Calculated properties

As measured, AgInS2 (R-3m) has a volume of 19.76 Å³/atom (diffraction).
Task: estimate the PET-OMAD-S (machine-learned potential) result for silver indium disulfide (Amm2, No. 38).
Answer: average volume per atom 24.1 Å³/atom

Q: What does r2SCAN+D3(BJ) give for AlGaTe2 (Cm, No. 8)?
A: The average volume per atom is 30.9 Å³/atom.